Computed values

Pb3SnO in Pm-3m by DFT-LDA (remark: doubtful) -> average DOS within approximately ±0.2 eV of the Fermi level 0.211 states/eV per atom
GeSiCSn in R3m by DFT (PBE) -> average DOS within approximately ±0.2 eV of the Fermi level 0.202 states/eV per atom
NiAs-type SnCu in P6₃/mmc, pressurized to 9 GPa by DFT-LDA -> average DOS within approximately ±0.2 eV of the Fermi level 0.304 states/eV per atom, avg. Fermi velocity v_F 11.77 10⁵ m/s
InAl₃As₄ in P2/m by r2SCAN meta-GGA -> average DOS within approximately ±0.2 eV of the Fermi level 0.220 states/eV per atom
Ag₂NiSn in Pm, +1.5% (001) biaxial strain by DFT (PBEsol) -> average DOS within approximately ±0.2 eV of the Fermi level 0.424 states/eV per atom, E_strain 3.025 meV atom⁻¹, mean in-plane stress σ_∥ (positive = tensile) 1.994 GPa
PtCoGe in F4̄3m by DFT-LDA -> average DOS within approximately ±0.2 eV of the Fermi level 0.554 states/eV per atom, avg. Fermi velocity v_F 5.134 10⁵ m/s
γ-CuTi-type ZrAg by r2SCAN+rVV10 -> average DOS within approximately ±0.2 eV of the Fermi level 0.542 states/eV per atom, avg. Fermi velocity v_F 4.848 10⁵ m/s
B1 hafnium nitride, +2.25% (001) biaxial strain by r2SCAN meta-GGA -> average DOS within approximately ±0.2 eV of the Fermi level 0.303 states/eV per atom, avg. Fermi velocity v_F 10.75 10⁵ m/s, E_strain 22.92 meV atom⁻¹, mean in-plane stress σ_∥ (positive = tensile) 13.61 GPa
osbornite (titanium nitride) by WC -> average DOS within approximately ±0.2 eV of the Fermi level 0.404 states/eV per atom, avg. Fermi velocity v_F 7.304 10⁵ m/s
ZrMoN₂ in P3̄m1 by DFT-LDA -> average DOS within approximately ±0.2 eV of the Fermi level 0.320 states/eV per atom, avg. Fermi velocity v_F 3.669 10⁵ m/s
Hf₃Co₃GeSi₂ in P6̄, in the Ti₃Co₃GeSi₂ lattice by rVV10 -> average DOS within approximately ±0.2 eV of the Fermi level 0.639 states/eV per atom
CaIn₂BiP in P6₃mc by DFT (PBE) -> average DOS within approximately ±0.2 eV of the Fermi level 0.105 states/eV per atom
Ag in Fm-3m, +2% uniaxial strain along [001], other dimensions held by DFT (PBEsol) -> average DOS within approximately ±0.2 eV of the Fermi level 0.266 states/eV per atom, avg. Fermi velocity v_F 14.12 10⁵ m/s, E_strain 2.205 meV atom⁻¹, longitudinal stress in uniaxial tension (+) or compression (−) 2.564 GPa
VHfSi₂ in Pmmm by SCAN -> average DOS within approximately ±0.2 eV of the Fermi level 0.605 states/eV per atom, avg. Fermi velocity v_F 4.616 10⁵ m/s
AgAl in Fd-3m by r2SCAN meta-GGA -> average DOS within approximately ±0.2 eV of the Fermi level 0.432 states/eV per atom, avg. Fermi velocity v_F 8.968 10⁵ m/s
Sr₂ZrNbO₆ in P4/mmm, in the Sr₂ZrMnO₆ lattice by AM05 -> average DOS within approximately ±0.2 eV of the Fermi level 0.169 states/eV per atom
TaNbP2 in P3m1 by r2SCAN meta-GGA (remark: doubtful) -> average DOS within approximately ±0.2 eV of the Fermi level 0.422 states/eV per atom
VNbCN in P3m1, -1.5% (0001) biaxial strain by r2SCAN meta-GGA -> average DOS within approximately ±0.2 eV of the Fermi level 0.466 states/eV per atom, avg. Fermi velocity v_F 3.644 10⁵ m/s, E_strain 10.13 meV atom⁻¹, mean in-plane stress σ_∥ (positive = tensile) -10.95 GPa
Pd₂CuBi in P6̄m2 by PW91 -> average DOS within approximately ±0.2 eV of the Fermi level 0.429 states/eV per atom, avg. Fermi velocity v_F 6.650 10⁵ m/s
Cu₃In₄ in I4/mmm, +3% (100) biaxial strain by DFT (PBEsol) -> average DOS within approximately ±0.2 eV of the Fermi level 0.377 states/eV per atom, E_strain 8.085 meV atom⁻¹, mean in-plane stress σ_∥ (positive = tensile) 2.315 GPa
In₂SbAlAs₄ in P3m1 by DFT (PBEsol) (remark: doubtful) -> average DOS within approximately ±0.2 eV of the Fermi level 0.112 states/eV per atom
HfTaNbN₃ in I4mm, in the HfTaNbC₃ lattice by DFT (PBEsol) -> average DOS within approximately ±0.2 eV of the Fermi level 0.369 states/eV per atom, direction-averaged Drude plasma frequency 8.016 eV, basal-plane Drude plasma energy ħω_p 9.319 eV, Drude plasma energy ħω_p along the c axis 4.367 eV, product of resistivity and electron mean free path, averaged over directions 6.744 10⁻¹⁶ Ω m², ρλ perpendicular to the c-axis 5.168 10⁻¹⁶ Ω m²
Ba₂BiTaO₆ in P4/mmm by r2SCAN meta-GGA -> average DOS within approximately ±0.2 eV of the Fermi level 0.088 states/eV per atom
B2 CuZn by DFT (PBE) -> average DOS within approximately ±0.2 eV of the Fermi level 0.250 states/eV per atom, avg. Fermi velocity v_F 13.04 10⁵ m/s, Hill shear modulus 30.45 GPa, E_VRH 83.74 GPa, C11 117.9 GPa, C12 108.6 GPa; vs measured: shear modulus = 36.9 GPa (298 K, Hill average of single-crystal elastic constants, ultrasonic), C11 = 129.1 GPa (experiment), C12 = 109.7 GPa (experiment); CuZn (bcc): Young's modulus = 98.067 GPa (polycrystal)